Benchmark for zinc-blende InP

Density: calculated: r²SCAN 4.7 g/cm³; HSE06+D3 4.89 g/cm³; r2SCAN+rVV10 4.75 g/cm³; GGA-PBEsol 4.768 g/cm³; B3LYP 4.52 g/cm³; HSEsol 4.83 g/cm³; HSE06 4.71 g/cm³; LDA 4.881 g/cm³; r2SCANh 4.73 g/cm³; GGA-PBE 4.577 g/cm³ | experiment: 4810 kg/m³, or 4.81 g/cm³ (zincblende, 298 K); 4787 kg/m³, or 4.787 g/cm³ (cubic -43m); 4.8 g/cm³ (given as specific gravity)
Transverse speed of sound: calculated: PBEsol+D3 2.537 km/s; GGA-PBE 2.616 km/s; rev-vdW-DF2 2.56 km/s; MACE-MPA-0+D3(BJ) (machine-learned potential) 2.463 km/s; PET-OMAD-S+D3(BJ) (machine-learned potential) 2.524 km/s; GGA-PBEsol 2.599 km/s; LDA 2.637 km/s; PBE+D3 2.555 km/s; r²SCAN 2.717 km/s; optB86b-vdW 2.56 km/s; PET-OMat-S (machine-learned potential) 2.593 km/s; PET-MAD-S 1.6+D3(BJ) (machine-learned potential) 2.492 km/s; optB88-vdW 2.56 km/s; rVV10 2.55 km/s | experiment: 3.1 km/s
Formation energy: calculated: PET-OMAD-S (machine-learned potential) -0.204 eV/atom; PBE0 -0.36 eV/atom; revTPSS -0.167 eV/atom; LDA -0.22 eV/atom; revPBE -0.245 eV/atom; BEEF-vdW, with its ensemble's spread -0.23 eV/atom; RPA, on the r2SCAN+rVV10 structure -0.31 eV/atom; RPA@r2SCAN -0.312 eV/atom; GGA-PBE -0.24 eV/atom; HSE06 -0.338 eV/atom; MACE-MPA-0 (a learned potential that was trained on PBE), at its own relaxed structure and not DFT's -0.23 eV/atom; r²SCAN -0.378 eV/atom; GGA-PBEsol -0.21 eV/atom; rSCAN -0.384 eV/atom | experiment: -88.7 kJ/mol, or -0.46 eV/atom (formation enthalpy, 298 K); -75 kJ/mol, or -0.39 eV/atom (formation enthalpy, 298 K, thermochemical tables)